DFT results

Task: estimate the PBEsol result for ScPO4 (P3121) (at 15 GPa).
Answer: theoretical energy gap 3.43 eV
Experiment gives ScPO4 (I41/amd) at ambient pressure a band gap of 7.2 eV.

Task: estimate the GW (G0W0@PBE) result for ScGe2SbTe5 (P3m1) (+2.4% biaxial strain in the (0001) plane, other dimensions held).
Answer: theoretical direct band gap 0.697 eV